Computed values

Compound, Space group, System, Method, Remark, Result, measured
dititanium nitride, P3̄m1, constrained to the Hf₂N lattice, HSEsol, "doubtful: a control may not isolate what it is meant to, or may not be quite as described", electronic DOS in a window of about ±0.2 eV centered on the Fermi energy 0.551 states/eV per atom, -
NiGe, Pmmn, -, GGA-PBEsol, -, electronic DOS in a window of about ±0.2 eV centered on the Fermi energy 0.330 states/eV per atom; average electron speed at the Fermi level 4.887 10⁵ m/s; polarization-averaged intraband plasma energy 4.663 eV; ρ × λ (directional average) 13.64 10⁻¹⁶ Ω m², -
β-CoGa, -, -, GGA-PBEsol, -, electronic DOS in a window of about ±0.2 eV centered on the Fermi energy 0.699 states/eV per atom; average electron speed at the Fermi level 2.529 10⁵ m/s, -
dicobalt nitride, Pnnm, +0.8% (001) biaxial strain, HSE, -, electronic DOS in a window of about ±0.2 eV centered on the Fermi energy 0.420 states/eV per atom; strain energy per atom 1.543 meV per atom; avg. in-plane stress (+ = tension) 3.555 GPa, -
Mg₂Sn₃, R3̄m, -, HSE, doubtful, electronic DOS in a window of about ±0.2 eV centered on the Fermi energy 0.383 states/eV per atom, -
YAu4CuGa2, P4/mmm, -, GGA-PBEsol, -, electronic DOS in a window of about ±0.2 eV centered on the Fermi energy 0.378 states/eV per atom, -
V2MoTe6, C2/m, -2.25% uniaxial strain along [010], r²SCAN, -, electronic DOS in a window of about ±0.2 eV centered on the Fermi energy 0.386 states/eV per atom, -
iron platinum, P4/mmm, constrained to the TaPt lattice, LDA, -, electronic DOS in a window of about ±0.2 eV centered on the Fermi energy 0.779 states/eV per atom; average electron speed at the Fermi level 4.536 10⁵ m/s; spin polarization near the Fermi level -46.80 %; largest local spin magnetic moment μ_spin 3.069 μ_B, "FePt (P4/mmm): ordered moment 2.8 μB (for Fe, by neutron diffraction, on a bulk sample)"
Ba₂CuZn, R3m, at a pressure of 1.5 GPa, r²SCAN, -, electronic DOS in a window of about ±0.2 eV centered on the Fermi energy 0.863 states/eV per atom; average electron speed at the Fermi level 3.824 10⁵ m/s, -
Y₂SiS, P4/mmm, -, HSE, -, electronic DOS in a window of about ±0.2 eV centered on the Fermi energy 0.133 states/eV per atom; G_VRH 53.63 GPa; aggregate Young's modulus Y (VRH) 131.7 GPa; C11 135.4 GPa; C12 72.95 GPa; C13 24.88 GPa, -
B27 titanium monosilicide, -, +0.8% (100) biaxial strain, GGA-PBEsol, -, electronic DOS in a window of about ±0.2 eV centered on the Fermi energy 0.301 states/eV per atom; strain energy per atom 1.733 meV per atom; avg. in-plane stress (+ = tension) 2.348 GPa, -
molybdenum diarsenide, C2/m, +1.6% (001) biaxial strain, LDA, -, electronic DOS in a window of about ±0.2 eV centered on the Fermi energy 0.415 states/eV per atom, -
Sn₉C, R3m, -, HSE, -, electronic DOS in a window of about ±0.2 eV centered on the Fermi energy 0.140 states/eV per atom, -
CoBi₂O₆, P3̄1m, uniaxial strain ∥ [0001]: +0.8%, r²SCAN, doubtful: two programs disagree under PBEsol, electronic DOS in a window of about ±0.2 eV centered on the Fermi energy 0.282 states/eV per atom; spin polarization near the Fermi level -94.27 %; uniaxial tensile stress (negative in compression) 0.847 GPa, -
HfPt₂Au, I4/mmm, -0.5% (001) biaxial strain, GGA-PBEsol, -, electronic DOS in a window of about ±0.2 eV centered on the Fermi energy 0.295 states/eV per atom; average electron speed at the Fermi level 6.799 10⁵ m/s; strain energy per atom 0.727 meV per atom; avg. in-plane stress (+ = tension) -1.465 GPa, -
Zr₂NbC, P6̄m2, -, HSE, -, electronic DOS in a window of about ±0.2 eV centered on the Fermi energy 0.780 states/eV per atom, -
Al₄AsS₃, I4/mmm, uniaxial strain ∥ [001]: +1.2%, rVV10, -, electronic DOS in a window of about ±0.2 eV centered on the Fermi energy 0.332 states/eV per atom, -
ZrPtZn, P6̄2m, constrained to the ZrPtAl lattice, r²SCAN, doubtful: it relaxed to a cell whose proportions differ from the given one's by over 8%, electronic DOS in a window of about ±0.2 eV centered on the Fermi energy 0.750 states/eV per atom, -
Y₂SiAlC, P4/mmm, constrained to the Y₂GaAlC lattice, r²SCAN, -, electronic DOS in a window of about ±0.2 eV centered on the Fermi energy 0.459 states/eV per atom, -
ZnPt₂Si₂, C2/m, -, SOGGA11, -, electronic DOS in a window of about ±0.2 eV centered on the Fermi energy 0.292 states/eV per atom, -
TiCr₂, Fd3̄m, -, HISS, -, electronic DOS in a window of about ±0.2 eV centered on the Fermi energy 0.303 states/eV per atom, -
LaMgAg₂In₂, P3̄m1, constrained to the SrMgAg₂In₂ lattice, WC, -, electronic DOS in a window of about ±0.2 eV centered on the Fermi energy 0.622 states/eV per atom, -
Pd₅Ag₃, Cmmm, uniaxial strain ∥ [010]: +1.6%, WC, -, electronic DOS in a window of about ±0.2 eV centered on the Fermi energy 0.831 states/eV per atom, -
HfWS₂Te₂, P3m1, -, r2SCAN+rVV10, -, electronic DOS in a window of about ±0.2 eV centered on the Fermi energy 0.307 states/eV per atom, -